Calculated properties

- MoWS₂Se₂ (P6̄m2, No. 187), +0.75% biaxial strain parallel to (0001): PBE+D3(BJ) average volume per atom 18.8 Å3/atom
- ordered Hf₀.₅Zr₀.₅S₂, free-standing 2D crystal: HSE06@PBE electron affinity χ 4.81 eV
- Mg₃CTe (Pm3̄m, No. 221), +1.2% biaxial strain parallel to (001): DFT-PBEsol E_strained − E_unstrained 2.263 meV atom⁻¹, mean in-plane stress σ∥ (positive = tensile) 1.684 GPa
- InGa₂AsSb₂ (I4̄m2, No. 119), at the lattice parameters of InGa₂PSb₂: DFT-PBEsol GH 27.37 GPa, Young's modulus (Voigt–Reuss–Hill average) 71.58 GPa, C11 102.1 GPa, C12 34.51 GPa, C13 49.08 GPa, C33 88.53 GPa
- PbSiN₂ (P3m1, No. 156), +1% biaxial strain parallel to (0001): HSE06@PBE calculated band-gap energy 1.45 eV
- Al₂CS (R3m, No. 160), under biaxial strain of -3.6% in the (0001) plane, other dimensions fixed: DFT-PBEsol (remark: doubtful) reciprocal of the direction-averaged inverse hole effective mass 0.524 m_e
- Mn₂NCl (R3̄m, No. 166): DFT-PBEsol (remark: not the ground state) density of states N(E) averaged over approximately EF ± 0.2 eV 0.638 states/eV per atom, mean carrier speed at the Fermi energy 2.580 10⁵ m/s, spin polarisation in the vicinity of the Fermi level -1.78 %, largest on-site spin moment 2.603 μB
- ordered Cd₀.₅Zn₀.₅Se (R3m, No. 160): PET-MAD-S 1.6 (machine-learned potential) (remark: without LO-TO splitting) highest-frequency Γ mode without LO–TO splitting 209 cm⁻¹
- WSeTe (P3m1, No. 156): r2SCAN+rVV10 mean carrier speed at the Fermi energy 3.506 10⁵ m/s
- SiH (P3̄m1, No. 164), -1% biaxial strain parallel to (0001): rev-vdW-DF2 average volume per atom 16.0 Å3/atom [lab value: unstrained SiH (P-3m1): volume 17.15 Å³/atom (diffraction)]
- Ba₃Ti₂PbO₉ (Amm2, No. 38), pressurized to 4 GPa: DFT-PBE lattice constant a 4.110 angstrom, b 17.32 angstrom, c 5.767 angstrom, density 6.949 g/cm^3, mean NN distance 2.149 angstrom, shortest bond length from Pb to its first coordination sphere 2.055 angstrom
- La₄TiCAs₄ (P6̄m2, No. 187): DFT-PBE (remark: doubtful) density of states N(E) averaged over approximately EF ± 0.2 eV 0.327 states/eV per atom